monoclinic CrPS₂ (space group C2/m) by HSE06 hybrid DFT → V/N 18.3 A^3/atom
Y5ScRh3Pd3 (space group Imm2) by r2SCAN meta-GGA → V/N 20.1 A^3/atom
cubic Ag₂MnI₆ (space group Fm3̄m) by MS1 → V/N 36.4 A^3/atom
HfZrSi2 (space group P4/mmm), +1% uniaxial strain along [100] by SCAN → V/N 19.2 A^3/atom
tetragonal VRu₄Ge₃ (space group I4/mmm) by DFT-LDA → V/N 13.1 A^3/atom
LaZn2 (space group Imma), +1.5% biaxial strain in the (010) plane by PET-MAD-S 1.6 (machine-learned potential) → V/N 22.3 A^3/atom [expt.: unstrained LaZn2 (Imma): volume 23.00 Å³/atom (diffraction)]
tetragonal UCuSb₂ (space group P4/nmm) by r2SCAN meta-GGA → V/N 23.1 A^3/atom
hexagonal Mo₃GaC₂ (space group P6₃/mmc) by DFT (PBEsol) → V/N 12.2 A^3/atom
MgCd3Zn2Te6 (space group P3m1) by r2SCAN meta-GGA → V/N 32.5 A^3/atom
monoclinic NbMoCr₃C₂ (space group Cm), uniaxial strain ε = +1% along [001] by DFT (PBEsol) → V/N 10.6 A^3/atom
monoclinic ordered Mg₀.₅Hg₀.₂₅Zn₀.₂₅S (space group Cm), ε_biax = +3% in the (010) plane by PBEsol+D3(BJ) → V/N 22.3 A^3/atom
tetragonal SrVNiAs₂ (space group I4̄m2) by DFT (PBEsol) → V/N 19.0 A^3/atom
trigonal SnY₄S₇ (space group P3̄m1) by r2SCAN+rVV10 → V/N 25.2 A^3/atom
VFeCoGa (space group P42/mmc) by MACE-MPA-0 (machine-learned potential) → V/N 11.8 A^3/atom
B1 magnesium sulfide by r2SCAN meta-GGA → V/N 17.5 A^3/atom [expt.: volume 17.61 Å³/atom (diffraction)]
tetragonal HfTa₃Nb₄ (space group P4/mmm) by DFT (PBEsol) → V/N 17.9 A^3/atom